According to AM05, Cu2InGaSe4 [Ama2, orthorhombic] (remark: doubtful: it includes the strain energy of another functional's geometry) has an E − E(I-4 ordering) of 34.12 meV atom⁻¹.

At the r2SCAN+SOC level, LaIn2N3 [P-3m1, trigonal] (P3m1 site ordering, fraction of unlike pairs = 17%) shows an atomic volume of 14.5 A^3/atom.

At the DFT (PBE) level, Ca2Ni21B6 [Fm-3m, cubic] shows an a of 10.64 Å.

According to PET-OMat-S (machine-learned potential), La2NiCuSb4 [P-4m2] (remark: without LO-TO splitting) has a highest-frequency Γ mode without LO–TO splitting of 183 cm⁻¹.

According to DFT (PBEsol), thortveitite-type yttrium pyrosilicate (biaxial ε∥ = -1.5%, (001) plane) has a maximum first-shell Si–neighbour separation r_max of 1.639 Å and a lattice strain Δd/d0 of the (001) planes of 1.740 %.

According to r2SCAN+rVV10, ThGeO4 [I41/amd] (-3% uniaxial strain along [100], other dimensions held) has a strain-induced change in total energy of 13.41 meV atom⁻¹ and a σ (uniaxial, tension positive) of -10.44 GPa.

According to HSE06 hybrid DFT, stishovite (silica) [P4_2/mnm, tetragonal] has a calculated VBM–CBM gap of 7.11 eV. In the lab, it shows an optical gap of 8.75 eV (single crystal, 290 K, optical absorption threshold).

At the DFT (PBE) level, Mn3SO6 [R3, rhombohedral] (remark: doubtful: it includes the strain energy of another functional's geometry) shows a formation enthalpy of -1.24 eV/atom.

According to DFT (PBEsol), γ-Ge3N4 [Fd-3m] has an ε(0) of 15.6. Measurements on Ge3N4 (phase not stated) find a static permittivity of 6.5 (film).

At the r2SCAN meta-GGA level, cubic perovskite PbMoO3 [Pm-3m, cubic] (at 2 gigapascals) shows a DOS near EF (about ±0.2 eV) of 0.394 states/eV per atom.

At the rev-vdW-DF2 level, WSeTe [P-3m1, trigonal] (biaxial ε∥ = +1%, (0001) plane) (remark: without LO-TO splitting) shows a highest-frequency Γ mode without LO–TO splitting of 272 cm⁻¹.

At the DFT (PBE) level, Mn3Fe3GaGe [P4mm, tetragonal] (biaxial ε∥ = +0.75%, (001) plane) shows a DOS near EF (about ±0.2 eV) of 0.720 states/eV per atom, a spin polarisation near the Fermi level of 23.55 %, a largest local magnetic moment (spin contribution) of 2.116 μ_B, a strain-induced change in total energy of 0.634 meV atom⁻¹ and a mean in-plane stress (negative in compression) of 1.077 GPa.

According to PET-OMAD-S (machine-learned potential), Cd7S5Se2 [I-4m2, tetragonal] (sheared by +1.12% between the [001] and [110] axes) has a strain-induced change in total energy of 0.233 meV atom⁻¹ and a τ_shear of 0.258 GPa.

According to WC, HfSn3S8 [R-3m, rhombohedral] has a calculated VBM–CBM gap of 0.48 eV.

At the DFT (PBEsol) level, TiV3O6 [R3, rhombohedral] (biaxial ε∥ = +1%, (0001) plane) shows a lattice strain Δd/d0 of the (0001) planes of -0.974 %.

According to DFT (PBE), FeGa4 [Im-3m, cubic] (remark: doubtful) has a formation enthalpy of -0.12 eV/atom.

At the rev-vdW-DF2 level, ordered WSe1.5Te0.5 [P-3m1, trigonal] (P-3m1 site ordering, fraction of unlike pairs = 24%) (remark: doubtful: it includes the strain energy of another functional's geometry) shows a formation enthalpy of -0.35 eV/atom.

According to PET-OMat-S (machine-learned potential), ordered InP0.8Sb0.2 [R3m, rhombohedral] (biaxial ε∥ = -2%, (11-20) plane) has an atomic volume of 27.6 A^3/atom.

At the LDA+SOC level, a 2D slab of ordered ZrS1.5Se0.5 (biaxial strain ε∥ = -0.8%) shows an electron affinity χ of 6.03 eV.

According to DFT-LDA, ordered MnS0.5Se0.5 [C2/m, monoclinic] (uniaxially strained by +1.6% along [001], zero transverse strain) (remark: doubtful) has an effective mass of electrons of 0.82 m₀.

At the DFT (PBE) level, Sm4Fe3B5 [C2/m] shows a formation enthalpy of -0.09 eV/atom.

At the DFT (PBEsol) level, Ge5SnN8 [Pm] (+1% biaxial strain in the (100) plane) shows a directionally averaged hole effective mass (harmonic mean) of 1.595 m₀.

At the DFT (PBE) level, TaNbO5 [Imma, orthorhombic] shows an a of 3.861 Å, a b of 7.771 Å, a unit-cell parameter c of 13.16 Å, a theoretical density of 5.954 g/cm3 and an average nearest-neighbor distance of 1.943 Å.

According to DFT (PBEsol), In3PAsBi [Imm2] has a formation enthalpy of -0.06 eV/atom.

At the DFT (PBE) level, Li4AgCuBi2 [R3m, rhombohedral] shows an a of 4.734 Å, a unit-cell parameter c of 23.18 Å, a theoretical density of 6.833 g/cm3 and an average nearest-neighbor distance of 2.845 Å.

At the DFT-LDA level, Zn2BiBr [P3m1, trigonal] shows a DOS near EF (about ±0.2 eV) of 0.183 states/eV per atom and an average band velocity magnitude at EF of 4.531 10⁵ m/s.

At the PET-OMat-S (machine-learned potential) level, SnGeSi14 [P-42m] (remark: without LO-TO splitting) shows a highest-frequency Γ mode without LO–TO splitting of 487 cm⁻¹.

At the DFT-LDA level, a 2D slab of ordered Mo0.5W0.5Te2 shows a calculated VBM–CBM gap of 1.18 eV.

According to PET-OMat-S (machine-learned potential), ordered Ta0.5Nb0.5C [P4/mmm, tetragonal] (remark: without LO-TO splitting) has a highest-frequency Γ mode without LO–TO splitting of 573 cm⁻¹.

At the SevenNet-0 (machine-learned potential) level, LiIr6P4 [P-6m2, hexagonal] shows a frequency of the lowest Γ-point optical mode (negative values denote imaginary frequencies) of -31.86 cm⁻¹.

At the PET-OMat-S (machine-learned potential) level, AgAl3 [P4/mmm, tetragonal] (lattice parameters set to CuAl3 values) (remark: without LO-TO splitting) shows a highest-frequency Γ mode without LO–TO splitting of 365 cm⁻¹.

According to HSE06 hybrid DFT, Nd2MnO4 [Fmmm, orthorhombic] has a largest local magnetic moment (spin contribution) of 3.708 μ_B.